Simulation summary

Mg1 S1 Se1 Zn1 in P3m1, +1.2% (0001) biaxial strain
functional: GGA-PBEsol
cell volume per atom: 22.8 A^3/atom

titanium(IV) sulfide in P-3m1, -1.2% axial strain in the [1-100] direction
functional: GFN1-xTB (tight binding)
remark: doubtful: it relaxed to a cell whose proportions differ from the given one's by over 8%
cell volume per atom: 17.2 A^3/atom
experiment: unstrained TiS2 (P-3m1): volume = 18.96 Å³/atom (diffraction)

NaCl-type rubidium bromide, pressurized to 4 GPa
functional: revTPSS
cell volume per atom: 35.0 A^3/atom
experiment: RbBr (Fm-3m) at ambient pressure: volume = 40.65 Å³/atom (diffraction)

Cu1 Mg1 O2 in R-3m
functional: GGA-PBE
cell volume per atom: 9.7 A^3/atom

zirconium mononitride in P6_3/mmc, -3% (0001) biaxial strain
functional: PET-MAD-S 1.6 (machine-learned potential)
cell volume per atom: 11.4 A^3/atom
experiment: unstrained ZrN (Fm-3m): volume = 11.99 Å³/atom (diffraction)

Hf1 Pt1 Si1 in Pnma, +1% (001) biaxial strain
functional: PET-OMat-S+D3(BJ) (machine-learned potential)
cell volume per atom: 15.9 A^3/atom
experiment: unstrained Hf1 Pt1 Si1 (Pnma): volume = 15.91 Å³/atom (diffraction)

Mo2Pt4NiSi5 in Pm, +1% uniaxial strain along [001]
functional: PET-OMat-S (machine-learned potential)
cell volume per atom: 14.9 A^3/atom

Au4 Ba1 P2 in R-3m
functional: MACE-MPA-0 (machine-learned potential)
cell volume per atom: 21.6 A^3/atom

α-germanium
functional: PW91
cell volume per atom: 24.1 A^3/atom
experiment: volume = 22.64 Å³/atom (298 K, diffraction)

CaCu5-type LaCu5
functional: r²SCAN
cell volume per atom: 15.5 A^3/atom

Ge3 Hf2 O9 Zr1 in P4/mmm
functional: MACE-MPA-0 (machine-learned potential)
cell volume per atom: 14.1 A^3/atom

N4 Nb1 Ta2 Ti1 in P3m1, +1% (0001) biaxial strain
functional: GGA-PBEsol
cell volume per atom: 10.3 A^3/atom

CuAu-ordered Ga2AsSb in P-4m2
functional: PET-OMat-S (machine-learned potential)
cell volume per atom: 26.9 A^3/atom

Hg3Zn3OTe5 in P3m1
functional: GGA-PBEsol
cell volume per atom: 28.4 A^3/atom

cubic cesium manganese trifluoride
functional: GGA-PBE
remark: not the ground state
cell volume per atom: 16.9 A^3/atom

Hf1 Si1 Ta1 in Pnma
functional: GGA-PBEsol
cell volume per atom: 17.2 A^3/atom

I1 P1 Zr1 in P3m1
functional: vdW-DF2
cell volume per atom: 31.3 A^3/atom

Mo1 Si6 W2 in C222, +4.5% axial strain in the [100] direction
functional: GGA-PBE
cell volume per atom: 14.0 A^3/atom

Al1 In1 N2 Ti4 in P-6m2, -2.4% (11-20) biaxial strain
functional: GGA-PBEsol
cell volume per atom: 13.0 A^3/atom

Ge1 Hf1 O8 Zr2 in P1, -0.75% axial strain in the [100] direction
functional: GGA-PBE
cell volume per atom: 11.5 A^3/atom

Br3 Cl1 Na4 in Pm-3m, pressurized to 1.5 GPa
functional: PET-OMAD-S+D3(BJ) (machine-learned potential)
cell volume per atom: 22.5 A^3/atom

H2 Li1 Rb1 in P4/mmm
functional: r²SCAN
cell volume per atom: 19.7 A^3/atom

Ge1 Pb3 Sn1 in Cm
functional: GGA-PBEsol
cell volume per atom: 36.1 A^3/atom

C3 Ge3 Si4 Sn2 in Cm, +2.4% (010) biaxial strain
functional: PET-OMat-S (machine-learned potential)
cell volume per atom: 17.8 A^3/atom

Ru2 Ta1 Ti1 in P4/mmm
functional: r²SCAN
cell volume per atom: 15.1 A^3/atom

δ-tantalum mononitride in Fm-3m
functional: r²SCAN
cell volume per atom: 10.7 A^3/atom
experiment: TaN (P6/mmm): volume = 11.28 Å³/atom (diffraction)

Bi1 Li1 Pd2 in Fm-3m
functional: GGA-PBE
cell volume per atom: 17.7 A^3/atom

TiNi in P4/nmm, at 7.5 GPa
functional: GGA-PBEsol
cell volume per atom: 12.5 A^3/atom
experiment: TiNi (P21/m) at ambient pressure: volume = 13.70 Å³/atom (diffraction)

Cs2Ni3P2Br2 in Fmm2, at 2 GPa
functional: GGA-PBEsol
cell volume per atom: 23.5 A^3/atom

Hg6S2Se3Te in P3m1
functional: r²SCAN
cell volume per atom: 29.3 A^3/atom

Ca1 O6 Sn2 Sr1 in Fm-3m
functional: GGA-PBE
cell volume per atom: 13.7 A^3/atom

sodium titanium disulfide in R-3m
functional: DFT-LDA
cell volume per atom: 16.9 A^3/atom
experiment: volume = 17.87 Å³/atom (diffraction)